Computed values

When AuBaP [P6_3/mmc] is calculated with r²SCAN+rVV10, the shear modulus is 39.3 GPa, the Young's modulus is 98.8 GPa, the Poisson ratio is 0.26, the density is 7.98 g/cm³, the hydrostatic bulk modulus is 66.6 GPa and the universal anisotropy index is 0.17.
When AlZnRhTi [F-43m] is calculated with r²SCAN, the shear modulus is 51.8 GPa, the Young's modulus is 141 GPa, the Poisson ratio is 0.36, the density is 7.08 g/cm³, the hydrostatic bulk modulus is 167 GPa and the universal anisotropy index is 5.5.
When Ta2PbLi2O7 [I4/mmm] is calculated with r²SCAN, the shear modulus is 82.0 GPa, the Young's modulus is 200 GPa, the Poisson ratio is 0.22, the density is 8.09 g/cm³, the hydrostatic bulk modulus is 95.2 GPa and the universal anisotropy index is 1.5.
When Ba2SrS3 [P-3m1] is calculated with r²SCAN+rVV10, the shear modulus is 28.9 GPa, the Young's modulus is 72.4 GPa, the Poisson ratio is 0.25, the density is 4.12 g/cm³, the hydrostatic bulk modulus is 48.8 GPa and the universal anisotropy index is 0.83.
When Ti4PdIn5 [P4/mmm] is calculated with r²SCAN, the shear modulus is 55.9 GPa, the Young's modulus is 141 GPa, the Poisson ratio is 0.26, the density is 7.68 g/cm³, the hydrostatic bulk modulus is 97.1 GPa and the universal anisotropy index is 0.64.
When ZnMg4O5 [C2/m] is calculated with r²SCAN, the shear modulus is 119 GPa, the Young's modulus is 291 GPa, the Poisson ratio is 0.22, the density is 4.30 g/cm³, the hydrostatic bulk modulus is 171 GPa and the universal anisotropy index is 0.24.
We ran r²SCAN on Ir6YCaB4 [Pmmm] and found that its shear modulus is 142 GPa, its Young's modulus is 359 GPa, its Poisson ratio is 0.26, its density is 13.8 g/cm³, its hydrostatic bulk modulus is 252 GPa and its universal anisotropy index is 0.00.
We ran r²SCAN on WB2 [R-3m] and found that its shear modulus is 257 GPa, its Young's modulus is 610 GPa, its Poisson ratio is 0.18, its density is 11.9 g/cm³, its hydrostatic bulk modulus is 317 GPa and its universal anisotropy index is 0.62. Experimentally, WB2 (P63/mmc) has a bulk modulus of 349 GPa (powder, ultrasonic). Experimentally, WB2 (hexagonal) has a density of 12.75 g/cm³.
When GaZrRu2 [Fm-3m] is calculated with r²SCAN, the shear modulus is 78.6 GPa, the Young's modulus is 209 GPa, the Poisson ratio is 0.33, the density is 9.83 g/cm³, the hydrostatic bulk modulus is 205 GPa and the universal anisotropy index is 0.01.
We ran r²SCAN on Na2BO2(OH) [Pnma] and found that its shear modulus is 15.2 GPa, its Young's modulus is 41.7 GPa, its Poisson ratio is 0.37, its density is 2.41 g/cm³, its hydrostatic bulk modulus is 50.5 GPa and its universal anisotropy index is 25.
We ran r²SCAN on Mn8Ge2B3 [Pmmn] and found that its shear modulus is 99.8 GPa, its Young's modulus is 236 GPa, its Poisson ratio is 0.18, its density is 6.83 g/cm³, its hydrostatic bulk modulus is 124 GPa and its universal anisotropy index is 0.15.
We ran r²SCAN on Cu2ScCaGe2 [P-3m1] and found that its shear modulus is 50.4 GPa, its Young's modulus is 125 GPa, its Poisson ratio is 0.24, its density is 5.44 g/cm³, its hydrostatic bulk modulus is 75.2 GPa and its universal anisotropy index is 0.79.
When RuCaB4 [Cmmm] is calculated with r²SCAN, the shear modulus is 177 GPa, the Young's modulus is 411 GPa, the Poisson ratio is 0.16, the density is 5.04 g/cm³, the hydrostatic bulk modulus is 201 GPa and the universal anisotropy index is 0.02.
When PdCo2Nb2 [P4/mbm] is calculated with r²SCAN, the shear modulus is 95.0 GPa, the Young's modulus is 246 GPa, the Poisson ratio is 0.29, the density is 9.56 g/cm³, the hydrostatic bulk modulus is 198 GPa and the universal anisotropy index is 0.07.
When Ni2Zr3Hf [Fmm2] is calculated with r²SCAN, the shear modulus is 25.1 GPa, the Young's modulus is 70.7 GPa, the Poisson ratio is 0.41, the density is 8.69 g/cm³, the hydrostatic bulk modulus is 127 GPa and the universal anisotropy index is 1.1.
We ran r²SCAN on Ni5Ce2B4 [C2/m] and found that its shear modulus is 68.2 GPa, its Young's modulus is 177 GPa, its Poisson ratio is 0.30, its density is 7.64 g/cm³, its hydrostatic bulk modulus is 142 GPa and its universal anisotropy index is 0.99.
We ran r²SCAN on YMgRhSi2 [C2/m] and found that its shear modulus is 52.6 GPa, its Young's modulus is 135 GPa, its Poisson ratio is 0.28, its density is 4.91 g/cm³, its hydrostatic bulk modulus is 100 GPa and its universal anisotropy index is 0.44.
When Mg2Pt3O8 [C2/m] is calculated with r²SCAN, the shear modulus is 53.0 GPa, the Young's modulus is 141 GPa, the Poisson ratio is 0.33, the density is 8.37 g/cm³, the hydrostatic bulk modulus is 127 GPa and the universal anisotropy index is 1.7.
When SnGa3Pt2Ba2 [Cm] is calculated with r²SCAN, the shear modulus is 23.9 GPa, the Young's modulus is 63.4 GPa, the Poisson ratio is 0.33, the density is 8.33 g/cm³, the hydrostatic bulk modulus is 58.6 GPa and the universal anisotropy index is 1.0.
When BaPt2Al3 [Cmcm] is calculated with r²SCAN, the shear modulus is 54.0 GPa, the Young's modulus is 138 GPa, the Poisson ratio is 0.28, the density is 8.40 g/cm³, the hydrostatic bulk modulus is 103 GPa and the universal anisotropy index is 0.65.
When YCrO4 [I41/a] is calculated with r²SCAN+U, the shear modulus is 61.9 GPa, the Young's modulus is 164 GPa, the Poisson ratio is 0.32, the density is 4.83 g/cm³, the hydrostatic bulk modulus is 154 GPa and the universal anisotropy index is 0.53. As measured, it has a bulk modulus of 151 GPa (powder, XRD in diamond-anvil cell).
When Pt2MnTa [I4/mmm] is calculated with r²SCAN, the shear modulus is 110 GPa, the Young's modulus is 284 GPa, the Poisson ratio is 0.29, the density is 17.1 g/cm³, the hydrostatic bulk modulus is 225 GPa and the universal anisotropy index is 0.67.
When Zn4Al3 [P-1] is calculated with r²SCAN, the shear modulus is 29.9 GPa, the Young's modulus is 80.5 GPa, the Poisson ratio is 0.35, the density is 5.34 g/cm³, the hydrostatic bulk modulus is 88.4 GPa and the universal anisotropy index is 3.0.
We ran r²SCAN on PtPd4Mg [Cmmm] and found that its shear modulus is 57.1 GPa, its Young's modulus is 154 GPa, its Poisson ratio is 0.35, its density is 11.9 g/cm³, its hydrostatic bulk modulus is 171 GPa and its universal anisotropy index is 1.0.